Simulation summary

YInSe₂ (yttrium indium selenide) [#166]; r2SCAN+rVV10; volume: 28.0 Å³/atom
calcium ferrite-type CaAl2O4 [Pnma]; r2SCAN; shear modulus: 137 GPa; Young's modulus: 337 GPa
AgCKO₃ [#73]; r2SCAN+rVV10; density: 4.12 g/cm³; energy above competing phases: -38 meV/atom; cohesive energy: 4.84 eV/atom [measured: AgCKO3 (phase not stated): density = 3.769 g/cm³]
Sr₂PtSi₃ (strontium platinum silicide) [#191]; r2SCAN; magnetic moment: 0.00 μB/atom
Sb3AsTe6 [P21/m], (10-3) surface; r2SCAN+rVV10; surface energy: 0.21 J/m2
AsCa₂I [#166]; HSE06; volume: 31.3 Å³/atom [measured: volume = 31.10 Å³/atom (diffraction)]
Ag₅S₄Sb(010) surface [#9]; r2SCAN+rVV10; surface energy: 0.52 J/m2
GaAl₂Te₃ (gallium aluminum telluride) [#12]; DD-r2SCANH with spin-orbit coupling; excess of the least direct gap over the band gap by DD-r2SCANH: 0.13 eV